Calculated properties

Q: What does HSE06+D3 give for S in C222_1 (+1.5% biaxial strain parallel to (001), zero out-of-plane strain)?
A: The calculated smallest direct gap is 2.988 eV, the energy relative to the unstrained cell is 0.189 meV/atom and the mean in-plane stress, positive in tension is 0.188 GPa.

Task: estimate the DFT (LDA) result for HfReS2Te2 in P3m1.
Answer: formation energy -0.58 eV per atom

Task: estimate the RPA@r²SCAN result for HfGeO4 in I4_1/amd.
Answer: formation energy -2.83 eV per atom

Q: What does PBEsol+SOC give for Ni5In in Cmmm?
A: The net magnetic moment is 0.21 μB per atom.

Q: What does MACE-MPA-0 (machine-learned potential) give for Ti6SnPb in Amm2?
A: The highest zone-centre vibration of the computed cell is 194.5 cm⁻¹ and the energy of mixing from Ti3Sn and Ti3Pb in the Cmcm structure is 1.902 meV/atom.

Q: What does hybrid DFT (HSE06) give for Cu2HgTiSSe3 in Cm?
A: The formation energy is -0.64 eV per atom.

Q: What does MACE-MPA-0 (machine-learned potential) give for VRuAgZn in F-43m?
A: The formation energy is 0.11 eV per atom.

Q: What does r²SCAN+rVV10 give for HgMg4SSe4 in R3m?
A: The mean electron effective mass is 0.17 electron masses.

Task: estimate the DFT (r2SCAN) result for ferroelectric LiNbO3 in R3c (+2.4% uniaxial strain along [0001], other dimensions held).
Answer: mean distance to the nearest neighbour 1.916 Å, shortest distance from O to its first shell of neighbours 1.876 Å and longest distance from O to its first shell of neighbours 2.252 Å

Q: What does hybrid DFT (HSE06) give for La2Rh2AlSi in P4mm (remark: without LO-TO splitting)?
A: The highest zone-center phonon frequency is 331 cm⁻¹.

Task: estimate the rVV10 result for NiSe2 in P-3m1.
Answer: density of states within about 0.2 eV of the Fermi level 0.502 states/eV per atom and mean Fermi velocity 4.683 10⁵ m/s

Q: What does DFT (r2SCAN) give for Li2Al2SeTe3 in C2?
A: The volume is 28.3 Å³ per atom.

Task: estimate the SevenNet-0+D3(BJ) (machine-learned potential) result for CsRbLiSb in P2_1/m (remark: doubtful: it relaxed to a cell whose proportions differ from the given one's by over 8%; without LO-TO splitting).
Answer: highest zone-center phonon frequency 328 cm⁻¹

Q: What does DFT (PBEsol) give for ZnCd3P8 in P1?
A: The volume is 21.9 Å³ per atom.

Q: What does DFT (r2SCAN) give for LaZr3Al8 in P3m1?
A: The resistivity from phonons at 300 K (in the basal plane) is 43.19 μΩ cm, the resistivity from phonons at 300 K (along c) is 50.43 μΩ cm, the electron-phonon coupling constant λ is 0.212 and the electrons' mean free path at 300 K is 7.578 nm.

Q: What does MS1 give for ScCuSSe in P3m1?
A: The volume is 19.9 Å³ per atom.

Q: What does r²SCAN+D4 give for CsLi2BiBr6 in R-3 (+1% isotropic strain within the (10-10) plane)?
A: The lowest optical phonon at the zone centre (negative if imaginary) is 30.04 cm⁻¹, the mean electronic relative permittivity is 3.037 and the long-wavelength refractive index (mean over directions) is 1.743.

Q: What does DFT (LDA) give for ScAgTe2 in P-42_1m?
A: The volume is 24.9 Å³ per atom.

Task: estimate the DFT (r2SCAN) result for Ta2CrRh9 in P-3m1.
Answer: net magnetic moment 0.17 μB per atom

Q: What does MS-PBEl give for Ba2SrInN in P4/mmm?
A: The formation energy is -0.36 eV per atom.

Q: What does DFT (r2SCAN) give for PdSi in P4/nmm?
A: The lowest optical phonon at the zone centre (negative if imaginary) is 133.3 cm⁻¹.

Task: estimate the hybrid DFT (HSE06) result for Zr8Co2NiPd in P422.
Answer: calculated band gap 0.00 eV

Task: estimate the DFT (PBEsol) result for MgV2S6 in C2/m (+3% biaxial strain in the (001) plane, other dimensions held) (remark: doubtful).
Answer: static dielectric constant 20.9

Measurements on LiNO3 (R-3c) find a highest zone-centre phonon of 1385 cm⁻¹ (single crystal, polarized Raman spectroscopy).
Task: estimate the DFT (PBEsol) result for LiNO3 in R32 (remark: without LO-TO splitting).
Answer: highest zone-center phonon frequency 1349 cm⁻¹